First-principles data

Within PBE, a (10-10)-oriented surface of intermetallic CoAg (space group R-3m) (3.9 Å thick layer) is found to have a computed band gap of 0.00 eV.
A (001)-oriented surface of cotunnite-type BaCl₂ (4.7 Å thick layer) was studied in HSE06@PBE, where its computed band gap equals 7.13 eV.
Within HSE06@PBE, a (010)-oriented surface of indium gallium aluminum nitride (InGaAl₂N₄) (space group Cm) (6.4 Å thick layer) is found to have a computed band gap of 2.76 eV.
A (11-20)-oriented surface of magnesium cadmium zinc sulfide (MgCdZn₂S₄) (space group P3m1) (3.9 Å thick layer) was studied in PBEsol, where its computed band gap equals 2.90 eV.
A (010)-oriented surface of potassium silver oxide (KAgO₂) (space group P2₁/c) (5.6 Å thick layer) was studied in HSE06@PBE (remark: doubtful: the step to a band edge, which was taken from another method's bands, may not hold here), where its computed band gap equals 1.29 eV.
Within optB88-vdW, AlInSbBi (space group Pmm2) is found to have a computed band gap of 0.00 eV.
A (100)-oriented surface of scandium gallium nitride (Sc₂GaN₃) (space group Cmc2₁) (10.7 Å thick layer) was studied in PBEsol, where its computed band gap equals 1.06 eV.
Within HSE06@PBE, ordered Zn₀.₅Cd₀.₅Te (space group Fdd2) is found to have a computed band gap of 1.77 eV.
Within LDA, SnSeS (space group P2/m) is found to have a computed band gap of 0.57 eV. Experiment gives SnSeS (alloy, P-3m1) a band gap of 1.59 eV (nanostructure, diffuse reflectance).
A (11-20)-oriented surface of ordered Mg₀.₅Cd₀.₅Te (space group R3m) (4.6 Å thick layer) was studied in PBEsol, where its computed band gap equals 2.39 eV.
Sc2BAlN4 (space group P3m1) was studied in PBEsol, where its computed band gap equals 2.61 eV.
Within LDA, AlGaScY₂N₅ (space group Cm) is found to have a computed band gap of 0.93 eV.
The (100) surface of B3N2P (space group Imm2) (8.3 Å film) was studied in HSE06@PBE, where its computed band gap equals 2.72 eV.
Within LDA, a (10-10)-oriented surface of hexagonal close-packed Ru (11.6 Å thick layer) is found to have a computed band gap of 0.00 eV. Experimentally, bulk Ru (P63/mmc) has a band gap of 0 eV (a metal, no gap).
Within r2SCANh, barium strontium titanium oxide (BaSrTi₂O₆) (space group Imm2) is found to have a computed band gap of 3.21 eV. When Ba0.5Sr0.5TiO3 (alloy, Pm-3m) is measured, the optical gap is 3.2 eV (film, spin-coated at 8000 rpm on Si(100), annealed 850 C, reflectance Tauc plot).
Within PBE, La2OSeS (space group Pmn21) is found to have a computed band gap of 1.93 eV.
A (100)-oriented surface of zirconium copper silicide (ZrCuSi₂) (space group P4/nmm) (3.7 Å thick layer) was studied in PBE, where its computed band gap equals 0.00 eV.
Within PBEsol, bridgmanite (MgSiO3) (space group Pnma) is found to have a computed band gap of 5.99 eV. Experimentally, MgSiO3 (enstatite, Pbca) has a band gap of 8.8 eV (300 K, normal-incidence specular reflectance).
NaKH₂SeS (space group Pm) was studied in PBE0+D3(BJ), where its computed band gap equals 4.37 eV.
barium strontium tin oxide (Ba₃SrSn₄O₈) (space group P1) was studied in HSE06@PBE, where its computed band gap equals 2.26 eV.
Within HSE06@PBE, indium bismuth gallium oxide (In₂BiGaO₆) (space group R3) is found to have a computed band gap of 2.63 eV.
Zn2HfGeO6 (space group R3) was studied in PBEsol, where its computed band gap equals 3.02 eV.
ordered AlP₀.₈As₀.₂ (space group Imm2) was studied in SCAN, where its computed band gap equals 1.75 eV.
A (111)-oriented surface of Cu3Au-type Ag₃Au (9.6 Å thick layer) was studied in WC, where its computed band gap equals 0.00 eV.
A (001)-oriented surface of MnP-type IrSi (12.5 Å thick layer) was studied in PBEsol, where its computed band gap equals 0.00 eV.
Within rev-vdW-DF2, a 2D sheet of MoWSe₂Te₂ (space group Cm) (N = 2 layers) is found to have a computed band gap of 1.03 eV.
anatase-type SnO2 (space group I41/amd) was studied in LDA, where its computed band gap equals 1.63 eV. When SnO2 (P42/mnm) is measured, the band gap is 3.47 eV (298 K).
GaAlPAs (space group Cm) was studied in HSE06@PBE, where its computed band gap equals 2.02 eV.
ordered K₀.₈Na₀.₂Cl (space group Immm) was studied in HSE06@PBE, where its computed band gap equals 6.41 eV.
Within HSE06, ordered Mg₀.₅Hg₀.₅O (space group C2) is found to have a computed band gap of 1.23 eV.
Within HSE06@PBE, LiCa2Mg2B3N6 (space group Fmmm) is found to have a computed band gap of 3.23 eV.
Within PBE, a (001)-oriented surface of tantalum tungsten silicide (TaW₂Si₆) (space group Fmmm) (13.8 Å thick layer) is found to have a computed band gap of 0.00 eV.